## PbSnS2 (space group Pmc21)
rev-vdW-DF2 results
a-axis lattice constant: 4.108 Å
unit cell dimension b: 4.278 Å
c-axis lattice parameter: 11.53 Å
crystal density: 6.394 g/cc
mean nearest-neighbour (NN) spacing: 2.672 Å
expt.: PbSnS2 (teallite, Pnma): density 6.501 g/cm³

## GaAs, uniaxial [110] strain of +1.5%
MACE-MPA-0 (machine-learned potential) results
E_strain: 1.421 meV per atom
uniaxial normal stress (compression negative): 1.270 GPa

## Sn₂GeSiO₈ (space group Cmm2), -1.2% (010) biaxial strain
DFT-PBEsol results
maximum distance from Si to its first-shell neighbors: 1.868 Å
strain perpendicular to the (010) plane: 0.465 %

## cubic SrTiO3 (space group Pm-3m)
GW (G0W0@LDA) results
calculated lowest direct band-gap energy E_dir: 3.831 eV
expt.: smallest direct gap 3.75 eV (perovskite, ellipsometry)

## CrCsP₂Se₇ (space group C2), uniaxial [100] strain of +1%
DFT-PBEsol results
highest spin moment of any atom: 3.286 μ_B

## Co₇LiO₈ (space group R-3m)
PET-OMat-S (machine-learned potential) results
remark: doubtful
lowest optical-branch frequency at the BZ center (negative for an imaginary mode): 141.8 cm^-1

## Sc₂Bi₂SeTe₅, 2D form
DFT (LDA) results
remark: doubtful
IP: 5.5 eV

## HfNbV2O8 (space group P2)
DFT-r2SCAN results
remark: doubtful: it includes the strain energy of another functional's geometry
formation energy per atom: -2.9 eV atom⁻¹

## ZrSe₂ (space group Fm-3m)
DFT-r2SCAN results
⟨vF⟩: 3.069 10⁵ m/s

## hexagonal-diamond Ge (space group P63/mmc), +3.6% biaxial strain in the (0001) plane, other dimensions held
SevenNet-l3i5 (machine-learned potential) results
remark: without LO-TO splitting
highest-frequency Γ mode without LO–TO splitting: 214 cm^-1
expt.: unstrained Ge (4-layer polytype, P63/mmc): highest zone-centre phonon 299 cm⁻¹ (powder, Raman)

## α-Sr₃P₂O₈, uniaxial [11-20] strain of -1%
DFT-r2SCAN results
electron effective mass: 0.45 mₑ

## Hf2S3Se, sheet, +3% uniaxial strain in its plane, at right angles to a shortest lattice vector
DFT-r2SCAN results
E_strain: 8.490 meV per atom
uniaxial stress (tension positive): 2.362 N/m

## Ba3La2S6 (space group I4/mmm)
DFT-PBEsol results
mean atomic volume: 32 Å^3/atom

## zinc blende FeN (space group F-43m), pressure: 12 GPa
DFT-r2SCAN results
remark: doubtful
DOS within ~0.2 eV of EF: 0.532 states/eV per atom
⟨vF⟩: 4.181 10⁵ m/s

## Ni₃PtSi₄ (space group Pm)
DFT-PBE results
mean atomic volume: 13 Å^3/atom

## NbTa₆C₇ (space group Immm), -1% (010) biaxial strain
PET-OMat-S (machine-learned potential) results
E_strain: 5.301 meV per atom
mean in-plane stress (negative in compression): -7.766 GPa

## FeCdOS (space group R3m), uniaxial [0001] strain of -1%
DFT-PBEsol results
remark: doubtful: the average over energy may be far from the value at the Fermi level itself, and can even change the other way
DOS within ~0.2 eV of EF: 0.698 states/eV per atom

## Ag
DFT-PBEsol results
bulk modulus B: 120 GPa
expt.: bulk modulus 105 GPa (adiabatic)

## InAl2P3 (space group P3m1)
PBE+D3(BJ) results
electron effective mass: 0.36 mₑ

## perovskite TaSrNO₂, -1.2% (001) biaxial strain
PET-MAD-S 1.6 (machine-learned potential) results
E_strain: 4.148 meV per atom
mean in-plane stress (negative in compression): -4.364 GPa

## Ti₃HfO₈ (space group Pm)
DFT-r2SCAN results
mean atomic volume: 17 Å^3/atom

## Pt₂AgTi (space group P4/mmm)
EAM (force field) results
bulk modulus B: 183 GPa

## CaF₂ (space group P4₂/mnm), pressure: 2.5 GPa
DFT-PBE results
calculated lowest direct band-gap energy E_dir: 7.091 eV
expt.: CaF2 (Fm-3m) at ambient pressure: smallest direct gap 12.1 eV (far-UV reflectance)

## tetragonal MoMgSr₂O₆, uniaxially strained by +2.4% along [100], zero transverse strain
r2SCAN+D3(BJ) results
E_strain: 5.441 meV per atom
uniaxial normal stress (compression negative): 5.810 GPa